First-principles data

## monoclinic CaTeO4 [P2/c]
r2SCAN meta-GGA results
volume: 13.2 Å³/atom
expt.: CaTeO4 (Pna21): volume = 16.87 Å³/atom (293 K, diffraction)

## orthorhombic BaSrCeO4 [Pnma]
r²SCANh results
net magnetic moment: 0.00 μB/atom

## triclinic Cu2Ti5O11 [P-1], spin polarisation off
r²SCAN+U results
volume: 13.0 Å³/atom

## monoclinic KLaBiScO6 [Pc]
r2SCAN meta-GGA results
volume: 13.9 Å³/atom